bcc niobium metal | LDA | net magnetic moment μ: 0.00 Bohr magnetons per atom
cobalt bromide (CoBr2) in P-3m1 | PBE (remark: in its own antiferromagnetic order) | net magnetic moment μ: 0.00 Bohr magnetons per atom
ScMn2 Laves phase | r2SCAN0 | net magnetic moment μ: 0.01 Bohr magnetons per atom
C16 Zr2Ni | HSE06+D3 | net magnetic moment μ: 0.00 Bohr magnetons per atom
TiNiSb in F-43m | HSE06+D3 (remark: in its own antiferromagnetic order) | net magnetic moment μ: 0.00 Bohr magnetons per atom
trippkeite (copper(II) metaarsenite) | SCAN | net magnetic moment μ: 0.14 Bohr magnetons per atom [measured: saturation moment per atom = 0.15 μB (tetragonal trippkeite (schafarzikite type), 1.85 K, SQUID magnetization)]
Heusler Ni2VSn in Fm-3m | BEEF-vdW (remark: in its own antiferromagnetic order) | net magnetic moment μ: 0.00 Bohr magnetons per atom
α-lithium iridate | RPBE | net magnetic moment μ: 0.00 Bohr magnetons per atom
paramelaconite (Cu4O3) | r2SCAN+U (remark: in its own antiferromagnetic order) | net magnetic moment μ: 0.00 Bohr magnetons per atom
α-BFO | PBE0 (remark: in its own antiferromagnetic order) | net magnetic moment μ: 0.00 Bohr magnetons per atom [measured: BiFeO3 (perovskite): saturation moment per atom = 0.01 μB (in a saturating field, 5 K, weak ferromagnetism of canted antiferromagnet, epitaxial film, SQUID magnetometry)]
FeGe2 in I4/mcm | r2SCANh (remark: in its own antiferromagnetic order) | net magnetic moment μ: 0.00 Bohr magnetons per atom
Zr2Co in I4/mcm | RPBE | net magnetic moment μ: 0.00 Bohr magnetons per atom
GaV4S8 in F-43m | PBEsol | net magnetic moment μ: 0.00 Bohr magnetons per atom [measured: saturation moment per atom = 0.062 μB]
beta-manganese(II) sulfide | vdW-DF2 (remark: in its own antiferromagnetic order) | net magnetic moment μ: 0.00 Bohr magnetons per atom
rubidium tetrachlorocuprate (Rb2CuCl4) in Cmce | HSEsol | net magnetic moment μ: 0.14 Bohr magnetons per atom
calcite-type cobalt(II) carbonate | PBEsol (remark: in its own antiferromagnetic order) | net magnetic moment μ: 0.00 Bohr magnetons per atom
cesium tetrachlorocuprate(II) (Cs2CuCl4) in Pnma | SCAN (remark: in its own antiferromagnetic order) | net magnetic moment μ: 0.00 Bohr magnetons per atom [measured: Cs2CuCl4 (I4/mmm): saturation moment per atom = 0.1457 μB (along c, 2 K, magnetometry)]
Nb3Au in Pm-3n | vdW-DF2 | net magnetic moment μ: 0.00 Bohr magnetons per atom
NdFeO3 in Pnma | HSEsol (remark: in its own antiferromagnetic order; 4f moments left out) | net magnetic moment μ: 0.00 Bohr magnetons per atom
cubic Laves phase ZrFe2 | optB86b-vdW | net magnetic moment μ: 1.00 Bohr magnetons per atom [measured: saturation moment per atom = 1.07 μB (C15)]
CeWO4Cl in Pc | revPBE+D3 (remark: D3 may have made this false) | net magnetic moment μ: 0.14 Bohr magnetons per atom
Ba2CuTeO6 in C2/m | r2SCAN+D4 (remark: in its own antiferromagnetic order) | net magnetic moment μ: 0.00 Bohr magnetons per atom
K6Yb3P5S20 in C2/c | r2SCAN+D4 | net magnetic moment μ: 0.09 Bohr magnetons per atom
L12 YPd3 in Pm-3m | HSE06+D3 | net magnetic moment μ: 0.00 Bohr magnetons per atom